Computed values

According to r²SCAN+D4, ClHo3O4 (R-3m) has a volume per atom of 15 Å³/atom.
According to r²SCAN+U, LiNiO2 (P21/c) has a heat of formation of -1.5 eV/atom. In experiments on LiNiO2 (R-3m), the formation enthalpy is -593.2 kJ/mol, or -1.537 eV/atom (powder, 298 K, high-temperature oxide melt drop solution calorimetry).
At the r²SCAN level, SiYZn (P6_3/mmc) shows a spectrally averaged (700–1350 nm) volume-normalised absorption of a small nanosphere in water of 6.9 μm² per μm³ and a spectrally averaged (400–700 nm) volume-normalised absorption of a small nanosphere in water of 14.6 μm² per μm³.
According to r²SCAN, Cu2SiTe4Zn (I-4) has a magnetic moment per atom of 0.0 μB/atom.
According to r²SCAN+rVV10, K2PtSn2 (Cmmm) has a magnetic moment per atom of 0.0 μB/atom.
At the r²SCAN level, RbAgSe (Cmcm) shows a magnetic moment per atom of 0.0 μB/atom.
According to r²SCAN+D4, AgAlHg2Se4 (I-42m) has a smallest separation ΔE_min to the next band for near-edge hole states of 0.00 eV, a lowest hole effective mass in any crystal direction of 1.13 m0, a hole effective mass in the heaviest direction of 1.16 m0 and a splitting between the top two valence bands at the VBM of 0.08 eV.
According to PBEsol, Tc2Zr (Fd-3m) (wavelength: 633, thickness: 10) has a C* value in CIELAB colour space of 4, a solar absorptance αs (flat surface) of 31 %, a visible light transmittance of a film 10 nm thick of 8 %, a hyperbolic window width ΔE of 0.00 eV, an absolute reflectance anisotropy between polarizations at 633 nm of 0 points and a spectrally averaged (400–700 nm) volume-normalised absorption of a small nanosphere in water of 8.4 μm² per μm³.